DFT results

Ga$_{2}$AsSb [Cm], uniaxial strain ε = +1.5% along [100] by r²SCAN+D4 → mean atomic volume 25.6 Å³/atom
ScMg$_{4}$Sr [F$\bar{4}$3m], uniaxial strain ε = +0.8% along [110] by r2SCAN → mean atomic volume 27.1 Å³/atom
Ag2AuIn [P4/mmm] by HSE06 → electronic density of states near the Fermi level (within about 0.2 eV) 0.224 states/eV per atom, mean Fermi velocity ⟨v$_{F}$⟩ 14.26 10⁵ m/s, arithmetic mean of the Voigt and Reuss shear moduli 18.06 GPa, E$_{VRH}$ 50.95 GPa, elastic stiffness constant C$_{11}$ 107.7 GPa, elastic stiffness constant C$_{12}$ 101.5 GPa
Al$_{2}$IrRu$_{2}$Ti [Cmmm] by WC → electronic density of states near the Fermi level (within about 0.2 eV) 0.405 states/eV per atom
PbF$_{3}$ [Fm$\bar{3}$m] by rev-vdW-DF2 (remark: doubtful: it includes the strain energy of another functional's geometry) → heat of formation -2.17 eV per atom
ZnPd$_{3}$ [Pm$\bar{3}$m] by PBEsol+SOC → mean Fermi velocity ⟨v$_{F}$⟩ 3.394 10⁵ m/s
AgCdBaGe$_{2}$ [I$\bar{4}$m2] by HISS+SOC → calculated band gap 0.00 eV
La6Sb3Se2S [C2/m] by r2SCAN → mean atomic volume 31.6 Å³/atom
AlGaNAs [P3m1], at 3 GPa by r2SCAN → (V − V$_{0}$)/V$_{0}$ -2.792 %
Y$_{3}$As$_{2}$ [R$\bar{3}$m] by HSE12s → electronic density of states near the Fermi level (within about 0.2 eV) 0.690 states/eV per atom
HgCd$_{2}$S$_{2}$Se [P1] by rVV10 → hole effective mass (harmonic mean over directions) 0.798 m0, arithmetic mean of the Voigt and Reuss shear moduli 17.31 GPa, E$_{VRH}$ 45.01 GPa, highest Gamma-point phonon wavenumber of the calculated cell 302.4 1/cm, E$_{mix}$ (ref. Hg$_{3}$S$_{2}$Se and Cd$_{3}$S$_{2}$Se, both C2) 10.73 meV/atom, Voigt-Reuss-Hill Poisson ratio ν$_{VRH}$ 0.300
Ca2CrO4 [I4/mmm] by SevenNet-l3i5 (machine-learned potential) → softest optical mode frequency at q = 0 (negative if unstable) 86.21 1/cm
CdNa$_{2}$GeTe$_{2}$Se$_{2}$ [C2] by PBE0 → mean atomic volume 28.8 Å³/atom
Au$_{2}$CaF$_{8}$ [C2/m] by r²SCAN+rVV10 → mean atomic volume 15.2 Å³/atom
SiPtO4 [Cmmm] by MACE-MPA-0 (machine-learned potential) → mean atomic volume 9.7 Å³/atom
SnSrF$_{6}$ [P312] by r2SCAN (remark: without LO-TO splitting) → highest optical phonon frequency at Γ 589 1/cm
CdZnMgSe$_{2}$Te [P1] by HSE06 (remark: doubtful: it includes the strain energy of another functional's geometry) → E$_{mix}$ (ref. MgZn$_{2}$Se$_{2}$Te and MgCd$_{2}$Se$_{2}$Te, both Cm) 2.048 meV/atom
Ga4AlP2As3 [R3m] by PBEsol → polycrystalline transverse sound velocity 3.172 km s⁻¹, Debye temperature Θ$_{D}$ from the average sound velocity 376.1 K
InCo$_{2}$Y$_{2}$ [Immm], fixed Y$_{2}$Ir$_{2}$In cell by HSE06 → calculated band gap 0.00 eV
half-Heusler PtTiGe [F$\bar{4}$3m], uniaxial strain ε = +1.5% along [110] by HSE06 → calculated direct band gap 2.480 eV
Al$_{2}$NbTi [P4/mmm] by r²SCAN+rVV10 → ρ$_{0λ}$ within the basal plane 11.19 10⁻¹⁶ Ω m², c-axis resistivity scaling figure of merit (ρ$_{0λ}$) 9.445 10⁻¹⁶ Ω m²
AlPSiS [P3m1] by LDA → bulk modulus B$_{0}$ 35 GPa
ScAcTeO$_{6}$ [P312], uniaxial strain ε = +1% along [0001] by PBEsol+D3(BJ) → softest optical mode frequency at q = 0 (negative if unstable) 87.33 1/cm
BaAu2Sn2 [I4/mmm], on the lattice of BaAu2Ga2 by r2SCAN → electronic density of states near the Fermi level (within about 0.2 eV) 0.377 states/eV per atom
VW$_{3}$N$_{4}$ [P3m1] by PET-OMat-S (machine-learned potential) (remark: without LO-TO splitting) → highest optical phonon frequency at Γ 686 1/cm
Co4N [Pm-3m] by rVV10 → electronic density of states near the Fermi level (within about 0.2 eV) 1.401 states/eV per atom, spin polarization near E$_{F}$ -80.98 %, maximum site-projected spin moment 1.927 Bohr magnetons [measured: Co4N (Pm-3m): ordered moment = 1.75 μB (film, for Co, 17 K, polarised neutron reflectivity at 0.5 T)]
GaAl$_{2}$CuLa [Fmm2] by SG4 → electronic density of states near the Fermi level (within about 0.4 eV) 0.314 states/eV per atom, E$_{mix}$ (ref. LaCuGa$_{3}$ and LaCuAl$_{3}$, both I4mm) -42.10 meV/atom
AuLaSi [Pmma] by PET-OMAD-S (machine-learned potential) → arithmetic mean of the Voigt and Reuss shear moduli 33.95 GPa, E$_{VRH}$ 90.42 GPa, Voigt-Reuss-Hill Poisson ratio ν$_{VRH}$ 0.332, polycrystalline longitudinal elastic wave velocity v$_{l}$ 3.861 km s⁻¹, polycrystalline transverse sound velocity 1.939 km s⁻¹, Debye temperature Θ$_{D}$ from the average sound velocity 230.0 K
Ni$_{3}$MnLu$_{2}$Ge$_{4}$ [C222] by SevenNet-0 (machine-learned potential) → mean atomic volume 15.9 Å³/atom
Zn$_{2}$CuY$_{3}$ [P$\bar{3}$m1] by r2SCAN → c-axis resistivity scaling figure of merit (ρ$_{0λ}$) 19.02 10⁻¹⁶ Ω m²
BaSr2Mg [P4mm] by PBEsol → electronic density of states near the Fermi level (within about 0.2 eV) 1.098 states/eV per atom, mean Fermi velocity ⟨v$_{F}$⟩ 2.519 10⁵ m/s, arithmetic mean of the Voigt and Reuss shear moduli 8.58 GPa, E$_{VRH}$ 21.40 GPa, elastic stiffness constant C$_{11}$ 25.55 GPa, elastic stiffness constant C$_{12}$ 4.70 GPa
CdHgBeTe$_{3}$ [Imm2] by r2SCAN → average electron effective mass 0.10 m0